r2SCAN run on CaF2 [P4/mmm] finished: calculated electronic band gap = 5.80 eV; vs measured: CaF2 (Fm-3m): band gap = 12.0 eV (298 K)
MACE-MPA-0+D3(BJ) (machine-learned potential) run on ScAl₃O₆ [R3̄, no. 148] finished: E_form = -3.31 eV per atom
PBEsol run on stannite copper zinc tin selenide finished: cell volume per atom = 22.7 Å³/atom; vs measured: volume = 22.93 Å³/atom (diffraction)
TPSS run on WMo [Cmmm, no. 65], uniaxial strain ∥ [001]: +0.8% finished: electronic DOS in a window of about ±0.2 eV centered on the Fermi energy = 0.538 states/eV per atom, mean Fermi velocity ⟨v_F⟩ = 7.679 10⁵ m/s
PBEsol run on Ge₇SeTe₆ [R3, no. 146] finished: Θ_D (elastic) = 240.9 K
GFN1-xTB (tight binding) run on SnSi₅N₈ [Pm, no. 6] (remark: doubtful) finished: electron band mass = 1.20 m_e
HSE06@PBE run on SrHCl [P4/nmm] finished: calculated electronic band gap = 5.09 eV
r2SCAN run on PtSe, nanosheet, using the PtTe cell parameters finished: average distance from each atom to its closest neighbor = 2.499 Å, thickness excluding van der Waals radii = 3.557 Å, mean Se-site bond distance (CN = 3) = 2.499 Å
r2SCAN run on MnFeP₂Te₆, nanosheet finished: maximum site-projected spin moment = 4.191 μB
HSE06 run on Sn₃SiC₄ [P4̄3m, no. 215], ordered, space group P4̄2m finished: energy per atom referenced to the P4̄3m atomic arrangement = 0.000 meV atom⁻¹
optB88-vdW run on AgSbSn₂O₆ [R3, no. 146] (remark: doubtful: it relaxed to a cell whose proportions differ from the given one's by over 8%) finished: calculated minimum direct energy gap = 1.452 eV
PW91 run on ZrTaC₂ [P4/mmm, no. 123] finished: cell volume per atom = 12.0 Å³/atom
r2SCAN run on Mo₃Ru₃P₂ [Pm, no. 6] finished: electronic DOS in a window of about ±0.2 eV centered on the Fermi energy = 0.672 states/eV per atom
RPBE run on Ba₂TiTaO₆ [P4/mmm, no. 123], (001) in-plane biaxial strain of +2% finished: electronic DOS in a window of about ±0.2 eV centered on the Fermi energy = 0.249 states/eV per atom
PBE run on Sn₄S₇Se [R3m, no. 160], uniaxial strain ∥ [11̄00]: -0.75% finished: mean transverse strain ε_trans = 0.171 %
MACE-MPA-0 (machine-learned potential) run on rhombohedral silver tantalate [R3c, no. 161] finished: E_form = -2.15 eV per atom